Calculated properties

Within LDA, SrIn2P2 (R-3m) is found to have a mean atomic volume of 24.9 Å³ per atom. In the lab, SrIn2P2 (P63/mmc) shows a volume of 25.86 Å³/atom (90 K, diffraction). Within MACE-MPA-0 (machine-learned potential), the cesium lanthanum oxide CsLaO2 (#194) is found to have a mean atomic volume of 21.7 Å³ per atom. Mo2RuIr5Al4 intermetallic (#139) was studied in HSE06, where its mean atomic volume equals 13.6 Å³ per atom. Within MS0, BaLa2Zn2 intermetallic (#65) is found to have a mean atomic volume of 33.0 Å³ per atom. SrTaPt intermetallic (#129) was studied in r2SCAN, where its mean atomic volume equals 25.6 Å³ per atom. Within LDA, YNbO4 (I41/amd) is found to have a mean atomic volume of 14.0 Å³ per atom. As measured, YNbO4 (C2/c) has a volume of 12.22 Å³/atom (diffraction). ScNb2Mo intermetallic (#71) was studied in vdW-DF3-opt1, where its mean atomic volume equals 17.9 Å³ per atom. Within r2SCAN, the calcium manganese phosphide CaMn2P2 (#164) (+0.75% [0001] uniaxial strain) is found to have a mean atomic volume of 17.9 Å³ per atom. V4N2PAs (P-6m2) was studied in PBEsol, where its mean atomic volume equals 11.0 Å³ per atom. GaAsO4 (I41/amd) was studied in vdW-DF-cx, where its mean atomic volume equals 10.8 Å³ per atom. As measured, GaAsO4 (P3121) has a volume of 13.61 Å³/atom (173 K, diffraction). Cd2GeSe4 (I-42m) (+1.6% biaxial strain in the (001) plane) was studied in LDA, where its mean atomic volume equals 26.5 Å³ per atom. Within r2SCAN, Cd2HgSe3 (Cc) (-0.75% biaxial strain in the (001) plane) is found to have a mean atomic volume of 28.8 Å³ per atom. LaTiPt2Zn intermetallic (#119) (+0.75% equibiaxial strain in (100)) was studied in r2SCAN, where its mean atomic volume equals 19.9 Å³ per atom. Within HSE06, ditantalum hydride (#141) is found to have a mean atomic volume of 12.7 Å³ per atom. Mg2LuAg intermetallic (#216) was studied in HSE06, where its mean atomic volume equals 21.8 Å³ per atom. Within OFR2, Pt3Pd5 intermetallic (#166) is found to have a mean atomic volume of 14.8 Å³ per atom. In5AlP6 (P3m1) was studied in r2SCAN, where its mean atomic volume equals 24.8 Å³ per atom. Within HISS, ZrZn5 intermetallic (#65) is found to have a mean atomic volume of 16.0 Å³ per atom. magnesium sulfide (#186) was studied in r2SCAN, where its mean atomic volume equals 22.7 Å³ per atom. When MgS (Fm-3m) is measured, the volume is 17.61 Å³/atom (diffraction). Within r²SCAN+rVV10, Ni2In3 intermetallic (#164) (+1% equibiaxial strain in (11-20)) is found to have a mean atomic volume of 17.6 Å³ per atom. When unstrained Ni2In3 (P-3m1) is measured, the volume is 17.65 Å³/atom (diffraction). Within vdW-DF-C09, AgBrCl (P21/m) (+2% uniaxial strain along [010]) is found to have a mean atomic volume of 24.6 Å³ per atom. Within PBEsol, zinc-blende SiGe (F-43m) is found to have a mean atomic volume of 21.2 Å³ per atom. Ag2Au intermetallic (#139) was studied in EAM (force field), where its mean atomic volume equals 16.9 Å³ per atom. MgZrRuAu (P4mm) was studied in PET-OMat-S (machine-learned potential), where its mean atomic volume equals 17.8 Å³ per atom.